Calculated properties

ZrSb2O6F2 (P-3m1) | r²SCAN+D3(BJ) (remark: doubtful) | lowest zone-centre optic mode frequency (negative when imaginary): 18.50 cm^-1
tetragonal Ag$_2$Te$_4$TiZn (I-4) | LDA | lowest zone-centre optic mode frequency (negative when imaginary): 31.38 cm^-1
cubic silver tetrathiophosphate (P-43m), +1.5% biaxial strain parallel to (111), zero out-of-plane strain | SOGGA11 | lowest zone-centre optic mode frequency (negative when imaginary): 18.79 cm^-1
Ba3Sr5Ge16 (Pm) | PET-MAD-S 1.6 (machine-learned potential) | lowest zone-centre optic mode frequency (negative when imaginary): 38.58 cm^-1
C40 CrSi2 (P6222), -2.4% uniaxial strain along [0001] | r²SCAN | lowest zone-centre optic mode frequency (negative when imaginary): 209.7 cm^-1 | average lattice thermal conductivity at 300 K: 28.13 W/mK | phonon thermal conductivity κ$_{ph}$ in the plane normal to c at 300 K: 22.75 W/mK | phonon thermal conductivity along the c-axis at 300 K: 38.88 W/mK | directionally averaged lattice thermal conductivity at 300 K without isotope scattering: 29.77 W/mK; vs observed: unstrained CrSi2 (P6222): thermal conductivity = 10.6 W/(m K) (293 K), thermal conductivity = 10.5 W/(m K) (single crystal, in the basal plane, 300 K, less the electrons' part), thermal conductivity = 14.5 W/(m K) (single crystal, along c, 300 K, less the electrons' part)
MnAlF5 (Immm) | WC | lowest zone-centre optic mode frequency (negative when imaginary): 51.30 cm^-1
tetragonal CuGaHg$_2$S$_4$ (I-4) | r²SCAN | lowest zone-centre optic mode frequency (negative when imaginary): 35.51 cm^-1 | average lattice thermal conductivity at 300 K: 1.149 W/mK | phonon thermal conductivity κ$_{ph}$ in the plane normal to c at 300 K: 1.185 W/mK | phonon thermal conductivity along the c-axis at 300 K: 1.075 W/mK | directionally averaged lattice thermal conductivity at 300 K without isotope scattering: 1.152 W/mK
orthorhombic AgS$_3$SrY (Cmcm) | r²SCAN | lowest zone-centre optic mode frequency (negative when imaginary): 45.89 cm^-1 | mean clamped-ion dielectric constant: 5.799 | n$_∞$ (orientational average): 2.408